Computed values

PBEsol run on gallium niobate [I-4m2, #119] finished: static ε_r = 28
PBEsol run on Mg2Cd3Se5 [I-4m2, #119], +0.5% (001) biaxial strain finished: calculated smallest valence-to-conduction band gap at the same k-point = 1.201 eV
vdW-DF3-opt1 run on BePbZnCdS4 [I-4, #82] finished: formation energy = -0.8 eV/atom
vdW-DF-cx run on In2PSb [Cm, #8] finished: mean atomic volume = 31 Å³/atom
HISS run on TiRh [P2/m] finished: mean atomic volume = 14 Å³/atom; vs expt.: TiRh (P4/mmm): volume 14.60 Å³/atom (diffraction)
HSE03 run on Sc2CuIn [P4/mmm, #123], P = 1 GPa finished: lowest Γ-point phonon frequency excluding acoustic modes (imaginary reported as negative) = 110.1 cm^-1
PBEsol run on PdPtNi8 [P4/m, #83] finished: calculated band-gap energy = 0.0 eV
HSE06 run on BeGaAlSe4 [I-4] finished: formation energy = -0.9 eV/atom
PET-OMat-S (machine-learned potential) run on Mo2Nb2CN3 [Pmm2, #25] finished: arithmetic mean of the Voigt and Reuss shear moduli = 210.9 GPa, VRH Young's modulus = 522.5 GPa, Poisson's ratio (Voigt–Reuss–Hill average) = 0.239, polycrystalline longitudinal sound velocity = 8.560 km/s, S-wave velocity of the polycrystalline material = 5.014 km/s, elastic Debye temperature θ_D = 751.5 K
r2SCAN run on Sr2GaGe [Amm2] (remark: doubtful) finished: e-ph coupling constant = 0.270, electronic MFP λ_e (T = 300 K) = 5.913 nm
r2SCAN run on TiSn3Se8 [P2/m, #10], +3.6% strain along the [100] axis, no transverse cell relaxation finished: near-Fermi-level density of states (DOS, window half-width ≈ 0.4 eV) = 0.234 states/eV per atom
PET-OMAD-S+D3(BJ) (machine-learned potential) run on SrGaH5 [F-43m, #216] finished: lowest Γ-point phonon frequency excluding acoustic modes (imaginary reported as negative) = -302.3 cm^-1
SevenNet-0 (machine-learned potential) run on PdPt2Bi2 [R-3m, #166], -1% (0001) biaxial strain finished: lowest Γ-point phonon frequency excluding acoustic modes (imaginary reported as negative) = 67.83 cm^-1
HSE06 run on WPt [P4/nmm] finished: elastic stiffness constant C13 = 209.9 GPa, elastic stiffness constant C33 = 470.1 GPa, elastic stiffness constant C44 = 76.16 GPa, Poisson's ratio (Voigt–Reuss–Hill average) = 0.349, polycrystalline longitudinal sound velocity = 4.595 km/s, S-wave velocity of the polycrystalline material = 2.211 km/s
r2SCAN run on Ga5Al2P3Sb4 [R3m, #160], -1.5% (0001) biaxial strain (remark: without LO-TO splitting) finished: highest-frequency Γ mode without LO–TO splitting = 442 cm^-1
HSE06 run on Ba2SeH2 [P-3m1, #164], P = 2 GPa finished: mean atomic volume = 26 Å³/atom
PBEsol run on CsSnP [R3m, #160] (remark: doubtful) finished: average electronic part of the relative permittivity = 9.840, isotropically averaged refractive index n(λ → ∞) = 3.137
GW (G0W0@r2SCAN) run on ScNaTe2 [P-3m1] finished: calculated smallest valence-to-conduction band gap at the same k-point = 2.553 eV
rVV10 run on TiWS2Te2 [P-6m2, #187], [11-20] axis strained uniaxially by +1% (remark: doubtful: the cells may be in different spin or electronic states, so their differences needn't come from the stated change) finished: magnetic moment per atom = 0.0 μ_B/atom
r2SCAN run on Cs3NaSe [Pm-3m, #221] finished: effective mass of electrons = 0.31 mₑ
r2SCAN-L run on Na2SiSeO6 [R3, #146] finished: calculated smallest valence-to-conduction band gap at the same k-point = 3.101 eV
PBEsol run on Rb2Sc2F4BrCl3 [I4mm] (remark: doubtful) finished: effective mass of electrons = 1.63 mₑ
PBEsol run on BiTlF6 [R-3, #148] finished: mean atomic volume = 19 Å³/atom
r2SCAN run on Hf2ZnGa [Amm2, #38] finished: mean atomic volume = 18 Å³/atom